First-principles data

Calculations on LaFe2Si2 in I4/mmm with CHGNet 0.3.0 (machine-learned potential) yield a volume of 16.3 Å³ per atom.

With PET-MAD-S 1.6 (machine-learned potential), we obtain for Sn<sub>2</sub>Ge<sub>3</sub>Si<sub>7</sub> in Cm, No. 8 (+3% uniaxial strain parallel to [001]) a volume of 23.3 Å³ per atom.

With PBE+U, we obtain for LiCdNi2F7 in Imma a lattice constant a of 7.152 Å, a lattice constant b of 7.336 Å and a lattice constant c of 10.22 Å.

Calculations on carbon dioxide in C2/c, No. 15 with DFT (r2SCAN) yield a volume of 7.7 Å³ per atom. When CO2 (Pa-3) is measured, the volume is 14.82 Å³/atom (150 K, diffraction).

With PBE+D3, we obtain for GaAlN2 in P3m1 (P3m1 order with 17% unlike pairs) a volume of 11.3 Å³ per atom.

Calculations on Cs<sub>2</sub>AgYF<sub>6</sub> in P4/mmm, No. 123 (ordered P4/mmm structure with 33% unlike-atom pairs) with hybrid DFT (HSE06) yield a calculated band gap of 2.65 eV.

With rev-vdW-DF2, we obtain for Ge2Ga2Te5 in P-3m1 a volume of 27.2 Å³ per atom.

With DFT-PBEsol, we obtain for Ni<sub>2</sub>Cu<sub>2</sub>N in P4/mmm, No. 123 (-0.8% uniaxial strain parallel to [110]) a largest spin moment on one atom of 0.225 μB, an energy relative to the unstrained cell of 0.327 meV/atom and a uniaxial stress, positive in tension of -1.261 GPa.

With DFT (LDA), we obtain for LaPb<sub>3</sub> in Pm-3m, No. 221 a density of states within about 0.2 eV of the Fermi level of 0.680 states/eV per atom, a shear modulus (Hill average) of 24.84 GPa, a Young's modulus (Hill average) of 65.43 GPa, an elastic constant C11 of 80.56 GPa, an elastic constant C12 of 49.03 GPa and an elastic constant C44 of 33.70 GPa.

Calculations on zirconium(IV) carbide in P6<sub>3</sub>mc, No. 186 with DFT-PBEsol yield a volume of 15.9 Å³ per atom. When ZrC (Fm-3m) is measured, the volume is 12.98 Å³/atom (298 K, diffraction).

With rev-vdW-DF2, we obtain for CrTaTe₄ in P2/m, #10 (-2% uniaxial strain along [010]) a net moment of 0.42 μB per atom.

With DFT-PBE, we obtain for SrMnPb<sub>2</sub> in I4/mmm, No. 139 (remark: not the ground state) a lattice constant a of 4.654 Å, a lattice constant c of 22.41 Å, a density of 7.621 g/cm³ and a mean distance to the nearest neighbour of 3.102 Å.